Computed values

| formula | symmetry | case | functional | remark | result | experiment |
|---|---|---|---|---|---|---|
| Cu3AgAl3 | P1 | P1 order with 42% unlike pairs | vdW-DF2 | doubtful: it includes the strain energy of another functional's geometry | configurational energy relative to the ordered P1 structure containing 50% unlike pairs 1.213 meV per atom | - |
| rock salt YN | Fm3̄m | -1% uniaxial strain along [001] | r2SCAN | - | ΔE vs. the undeformed cell 1.428 meV per atom; uniaxial stress (+ tensile, − compressive) -3.181 GPa | - |
| hafnium titanium bismuth arsenide (Hf₃TiBi₂As₂) | P3̄m1 | P-3m1 order with 50% unlike pairs | r2SCAN | - | formation energy -0.72 eV atom⁻¹ | - |
| C₄HAs₅ | P2₁/c | - | PBEsol+D3(BJ) | - | calculated lowest direct bandgap 0.796 eV | - |
| intermetallic Mn₅Os | Amm2 | - | HSE06 | - | volume per atom 10.9 Å³/atom | - |
| Ca2Pd3AgIn4 | P-4m2 | - | optB88-vdW | doubtful: it includes the strain energy of another functional's geometry | formation energy -0.49 eV atom⁻¹ | - |
| In2Al4AsPSb4 | Cm | +1.12% shear strain between [001] and [010] | r2SCAN | - | ΔE vs. the undeformed cell 0.370 meV per atom; shear stress τ 0.372 GPa | - |
| intermetallic LaMnIn₅ | P4/mmm | +1% biaxial strain in the (100) plane | PBEsol | - | volume per atom 24.0 Å³/atom | - |
| intermetallic Hf₂RhZn₃ | P4mm | on the lattice of Hf2RhAu3 | PBEsol | - | N(E) within ~0.2 eV of EF 0.867 states/eV per atom | - |
| palladium lead antimonide (Pd₅PbSb) | P4/mmm | - | HSE06 | - | N(E) within ~0.2 eV of EF 0.287 states/eV per atom | - |
| Ta3Mn5Co3Zn | P3m1 | - | PBEsol | - | volume per atom 12.2 Å³/atom | - |
| intermetallic NbRu₂Mg | Fm3̄m | - | HSE12 | - | N(E) within ~0.2 eV of EF 0.488 states/eV per atom; mean Fermi speed 6.048 10⁵ m/s | - |
| silver copper selenide (AgCuSe₆) | C2/m | - | HSE06 | - | calculated Eg 0.00 eV | - |
| K₆OSe₂ | P3̄m1 | +4.5% shear strain between [1-100] and [0001] | MACE-MPA-0 (machine-learned potential) | - | ΔE vs. the undeformed cell 2.319 meV per atom; shear stress τ 0.547 GPa | - |
| Ni | R3̄m | - | r2SCAN | - | magnetic moment per atom 0.71 Bohr magnetons per atom | Ni (Fm-3m): saturation moment per atom 0.6 μB (bulk) |
| intermetallic MgNbNi₂ | Fm3̄m | - | r2SCAN | - | mean Fermi speed 2.966 10⁵ m/s; Voigt–Reuss–Hill shear modulus 58.46 GPa; VRH Young's modulus 156.2 GPa; C11 213.6 GPa; C12 131.2 GPa; Hill-averaged Poisson ratio 0.336 | - |
| yttrium scandium oxide (Y₃ScO₆) | R3̄ | - | TPSSh | - | calculated Eg 5.66 eV | - |
| rock salt TaC | - | +0.8% uniaxial strain along [110] | PBEsol | - | volume per atom 11.0 Å³/atom | unstrained TaC (Fm-3m): volume 11.04 Å³/atom (diffraction) |
| Ga₂SeS | Cm | -1% uniaxial strain along [100] | rev-vdW-DF2 | doubtful: it relaxed to a cell whose proportions differ from the given one's by over 8% | volume per atom 23.3 Å³/atom | - |
| Ti4VC2N3 | R3m | - | PET-OMat-S (machine-learned potential) | - | wavenumber of the lowest-lying optical phonon at the Brillouin zone centre (negative if imaginary) 124.5 cm^-1 | - |
| lead cadmium sulfide (Pb₂CdS₃) | I4/mmm | - | SevenNet-0 (machine-learned potential) | - | C44 9.16 GPa; Hill-averaged Poisson ratio 0.306; polycrystalline P-wave velocity 3.101 km s⁻¹; isotropic aggregate VS 1.640 km s⁻¹; elastic-constant Debye temperature TD 185.6 K | - |
| intermetallic Co₂Pd₃Pt₃ | Fmmm | - | MACE-MPA-0 (machine-learned potential) | not the ground state | elastic-constant Debye temperature TD 326.7 K | - |
| indium gallium aluminum antimonide (InGa₂AlSb₄) | Ama2 | - | PBEsol+D3 | doubtful: it includes the strain energy of another functional's geometry | formation energy -0.09 eV atom⁻¹ | - |
| NaInAsH | P6₃mc | - | HSE06 | - | formation energy -0.33 eV atom⁻¹ | - |